Simulation summary

When NaGdCl4 in P-1 is calculated with r2SCAN+rVV10, the electrons per atom (filled shells, Gd 5d) is 1.6, the electrons per atom (filled shells, Gd 4f) is 7.1, the band centre from the valence band top (filled shells, Gd 4f) is -3.22 eV, the electrons per atom (filled shells, Cl 3p) is 5.5 and the band centre from the valence band top (filled shells, Cl 3p) is -1.31 eV.
We ran r2SCAN+U shifted to the HSE06 gap on CoV2O6·2H2O in #62 and found that its refractive index at 589 nm (along a) is 1.85, its refractive index at 589 nm (along b) is 2.12 and its refractive index at 589 nm (along c) is 2.01.
When LiUSnS4 in #74 is calculated with r2SCAN+rVV10, the nearest neighbours (Li–S) is 2.54 Å, the nearest neighbours (U–S) is 2.64 Å and the nearest neighbours (Sn–S) is 2.74 Å.
When Lu2MoO6 in #142 is calculated with DFT-r2SCAN, the volume is 12.2 Å³ per atom.
We ran DFT-r2SCAN on Na3CrRh2Se6 in #12 and found that its mean spins with what they induce (Cr) is 3 μB.
We ran DFT-r2SCAN on Ca2ZnIn in #123 and found that its states at the Fermi level per eV per atom of its element (Ca 3d) is 0.33, its states at the Fermi level per eV per atom of its element (Zn 3d) is 0.005, its states at the Fermi level per eV per atom of its element (In 5s) is 0.024 and its states at the Fermi level per eV per atom of its element (In 5p) is 0.57.
We ran DFT-r2SCAN on 57Fe Mössbauer spectroscopy of Y2FeGa in #123 and found that its isomer shift against α-iron (Fe) is 0.00 mm/s, its quadrupole splitting (Fe) is -1.24 mm/s, its field gradient Vzz (Fe) is -7.47 ×10²¹ V/m², its field gradient's asymmetry (Fe) is 0.00 and its spin moment in atomic sphere (Fe) is 2.73 μB.
When La3FeGaS7 in #173 is calculated with DFT-r2SCAN, the mean Bader basin volume (La) is 20.8 Å³, the mean Bader basin volume (Fe) is 10.9 Å³, the mean Bader basin volume (Ga) is 11.8 Å³ and the mean Bader basin volume (S) is 27.0 Å³.
We ran DFT-r2SCAN on InCr5Se8 in F-43m and found that its formation energy is -0.81 eV per atom.
We ran r2SCAN+rVV10 on AgOs2F12 in #2 and found that its formation energy is -1.89 eV per atom.
When Li5CrI8 in #65 is calculated with r2SCAN+U+rVV10, the shear modulus is 12.6 GPa, the Young's modulus is 31.1 GPa, the Poisson ratio is 0.23, the density is 4.48 g/cm³, the hydrostatic bulk modulus is 19.3 GPa and the universal anisotropy index is 0.07.
We ran DFT-r2SCAN on Ba3SnO4 in #31 and found that its field gradient Vzz (Sn) is -30.0 ×10²¹ V/m² and its field gradient's asymmetry (Sn) is 0.96.
When BaBe2(BO3)F3 in #173 is calculated with DFT-r2SCAN, the electron mass (in the ab plane) is 0.79 m_e and the electron mass (along c) is 0.43 m_e.
We ran DFT-r2SCAN on Sr3Ca2(PO4)3F in #1 and found that its calculated least direct gap is 6.19 eV.
When Pt2Cu5Ga in Pbam is calculated with DFT-r2SCAN, the mean Bader basin volume (Pt) is 18.1 Å³, the mean Bader basin volume (Cu) is 11.0 Å³ and the mean Bader basin volume (Ga) is 11.1 Å³.
When Sr2NiHfS5 in #36 is calculated with DFT-r2SCAN, the mean Bader basin volume (Sr) is 18.4 Å³, the mean Bader basin volume (Ni) is 12.2 Å³, the mean Bader basin volume (Hf) is 12.5 Å³ and the mean Bader basin volume (S) is 28.1 Å³.
When YTaNbIr2 in #119 is calculated with DFT-r2SCAN, the volume is 20.4 Å³ per atom.
We ran DFT-r2SCAN on MoSI in #216 and found that its energy above hull is 0.0 meV/atom, its cohesive energy is 4.01 eV/atom, its density is 5.90 g/cm³ and its formation energy with spin-orbit coupling is -0.718 eV/atom.
We ran DFT-r2SCAN on Ba2Pt5Au12 in #166 and found that its nearest neighbours (Pt–Au) is 2.75 Å, its nearest neighbours (Pt–Pt) is 2.81 Å and its nearest neighbours (Ba–Pt) is 3.29 Å.
When DyPtBi in #216 is calculated with DFT-r2SCAN, the interband ε2 (0.5 eV) is 12, the interband ε2 (0.75 eV) is 11, the interband ε2 (1 eV) is 10, the interband ε2 (1.25 eV) is 10, the interband ε2 (1.5 eV) is 11 and the interband ε2 (2 eV) is 20.
When ilmenite-type MgGeO3 is calculated with GW (G₀W₀@r2SCAN), the calculated band gap is 7.01 eV. Measurements on MgGeO3 (Pbca) find an optical gap of 5.68 eV (polycrystal, 295 K, diffuse reflectance).
We ran DFT-r2SCAN on Sr2Rh4Ga3Sn in #115 and found that its mean Bader charge (Sr) is 1.40 e, its mean Bader charge (Rh) is -0.96 e, its mean Bader charge (Ga) is 0.22 e and its mean Bader charge (Sn) is 0.36 e.
When LaYBi in #129 is calculated with r2SCAN+rVV10, the site moments (La) is 0.16 μB and the site moments (Y) is -0.19 μB.
When Sc2Rh2GaAl3 in Cm is calculated with DFT-r2SCAN, the mean Bader basin volume (Sc) is 11.5 Å³, the mean Bader basin volume (Rh) is 29.6 Å³, the mean Bader basin volume (Ga) is 18.8 Å³ and the mean Bader basin volume (Al) is 11.3 Å³.